First-principles data

With PBEsol, we obtain for NbCo₂Si₂ in I4/mmm a cell volume per atom of 12.5 Å³ per atom.
Calculations on Ni₅Fe in P2/m with r2SCAN+rVV10 yield a cell volume per atom of 10.6 Å³ per atom.
With PET-OMAD-S+D3(BJ) (machine-learned potential), we obtain for Sb₂S₂Te in R3̄m ((0001)-plane biaxial strain: +0.75%) a cell volume per atom of 24.8 Å³ per atom.
Calculations on AgZr₅ in P4/mmm with MS-PBEl yield a cell volume per atom of 22.2 Å³ per atom.
Calculations on B₂NP in R3m with HSE06 yield a cell volume per atom of 8.7 Å³ per atom.
With LDA, we obtain for VRuIrGa in F-43m a cell volume per atom of 13.1 Å³ per atom.
Calculations on rock-salt HfN in Fm-3m (+2.4% uniaxial strain along [111]) with PBEsol+SOC yield a cell volume per atom of 11.5 Å³ per atom. Experimentally, unstrained HfN (Fm-3m) has a volume of 11.53 Å³/atom (diffraction).
Calculations on magnesium selenide in P4₂/mnm ((100)-plane biaxial strain: +1.6%) with r2SCAN yield a cell volume per atom of 27.4 Å³ per atom.